Computed values

MS2 predicts that RuNiSi₄ [C2/m] has a calculated band-gap energy of 0.00 eV.
PBEsol predicts that NaSbF₆ [Fm-3m] has a static dielectric constant ε0 of 3.5.
PBEsol gives Ba₂GaSbS₆ [Fm-3m] (remark: doubtful: it includes the strain energy of another functional's geometry) a ΔHf of -0.97 eV per atom.
LAK predicts that Si₂GeSn [P-4m2] (ε_biax = +2.4% in the (001) plane) has an E_strained − E_unstrained of 11.26 meV/atom and a mean in-plane stress σ∥ (positive = tensile) of 2.910 GPa.
PET-OMat-S (machine-learned potential) predicts that MoB₄ [Immm] has a mean atomic volume of 8.6 Å³/atom.
r2SCAN+rVV10 predicts that In2PAs [Pmn21] (-1% uniaxial strain along [100]) has a calculated band-gap energy of 0.28 eV.
non-SCC DFTB (tight binding) gives α-quartz SiO₂ (ε_biax = -1% in the (0001) plane) an E_strained − E_unstrained of 0.597 meV/atom and a mean in-plane stress σ∥ (positive = tensile) of -0.794 GPa.
LDA gives In [I4/mmm] a ρ of 7.747 g/cm³ and a mean nearest-neighbour distance of 3.238 Å. Experimentally, In (I4/mmm) has a density of 7.3 g/cm³ (distorted fcc).
r2SCAN gives GaAlN2 [P3m1] (-2.4% biaxial strain in the (11-20) plane) a mean atomic volume of 10.5 Å³/atom.
r2SCAN predicts that NaBiTi₂O₆ [C2/m] has a lattice parameter along the a axis of 10.79 Å, a cell parameter along the b axis of 5.424 Å, a lattice parameter c of 5.624 Å, a ρ of 4.603 g/cm³, a mean nearest-neighbour distance of 1.940 Å and an interaxial angle β in the conventional cell of 111.8 °. Experiment gives Na0.5Bi0.5TiO3 (alloy, rhombohedral perovskite, R3c) a density of 6.01 g/cm³ (ceramic, X-ray density, powder XRD Rietveld).
r2SCAN gives MoReS₂Se₂ [P-6m2] a density of states N(E) averaged over approximately EF ± 0.2 eV of 0.473 states/eV per atom.
rev-vdW-DF2 gives SnGeS2 [Pmn21] (+1.5% shear strain between [001] and [010]) (remark: doubtful: the k-points may have missed a band edge, or a crossing of bands) an electron effective mass of 0.25 m_0.
LAK predicts that Pb₂BiTaS₆ [C2/m] has a hole effective mass (harmonic mean over directions) of 0.490 m_0.
PBE predicts that Ba2MnHgS4 [P4/mmm] (+1.5% shear strain between [100] and [001]) has a mean nearest-neighbour distance of 2.581 Å, a minimum distance from Hg to its nearest neighbors of 2.402 Å and a d_max from Hg to its first coordination shell of 2.402 Å.
r2SCAN predicts that GaAl₂Sb₂As [Imm2] has a calculated lowest direct bandgap of 0.951 eV.
PBE0@PBE gives wurtzite GaP [P63mc] (+2.4% uniaxial strain along [11-20]) a calculated band-gap energy of 2.47 eV. As measured, GaP (P63mc) has a band gap of 2.19 eV (nanostructure, film, 10 K, photoluminescence excitation).
PBE gives NaCl-type HfC (ε_biax = -1% in the (001) plane) a density of states N(E) averaged over approximately EF ± 0.2 eV of 0.141 states/eV per atom, an E_strained − E_unstrained of 4.984 meV/atom and a mean in-plane stress σ∥ (positive = tensile) of -6.061 GPa.
LDA gives InGaSeTe [P-6m2] (remark: doubtful: the gap is so narrow that the bands may be inverted) an electron effective mass of 0.05 m_0.
PET-OMat-S (machine-learned potential) predicts that TaAs [I4₁md] (ε_biax = -0.8% in the (001) plane) has a mean atomic volume of 17.5 Å³/atom.
SCAN gives CdSnS2 [P4mm] (remark: doubtful) a density of states N(E) averaged over approximately EF ± 0.2 eV of 0.065 states/eV per atom.
GFN1-xTB (tight binding) gives GeSi₄ [R3m] (+1% [0001] uniaxial strain) a mean atomic volume of 22.5 Å³/atom.
PBE0@PBE predicts that ZnS [P3m1] has a calculated band-gap energy of 4.08 eV. In the lab, ZnS (sphalerite, F-43m) shows a band gap of 3.6 eV (at Γ).
PET-OMat-S (machine-learned potential) predicts that Zn₃S₂Te [P3m1] has a stiffness matrix element C44 of 22.26 GPa, a Poisson's ratio νH in the Hill approximation of 0.292, a polycrystalline longitudinal sound velocity of 4.443 km s⁻¹, a polycrystalline transverse sound velocity of 2.409 km s⁻¹ and a Debye temperature from elastic constants of 280.7 K.
PBE predicts that Y₄Fe₉Si₅ [R3m] has a lattice parameter along the a axis of 5.150 Å and a lattice parameter c of 34.57 Å.